First-principles data

Calculations on ordered Sc0.75Al0.25N in Pm-3m, no. 221 (ε_biax = +4.5% in the (001) plane) with PET-OMat-S (machine-learned potential) yield a V/N of 11.6 Å^3/atom.
As measured, unstrained MnAlGe (P4/nmm) has a volume of 15.15 Å³/atom (diffraction). Calculations on C38-type manganese aluminum germanide (ε_biax = -2% in the (110) plane) with rev-vdW-DF2 yield a V/N of 14.4 Å^3/atom.
With MACE-MPA-0 (machine-learned potential), we obtain for BaSr4N2Se2 in C2/m, no. 12 a V/N of 28.2 Å^3/atom.
With BEEF-vdW, we obtain for ScPtCuIn in F-43m, no. 216 a V/N of 17.7 Å^3/atom.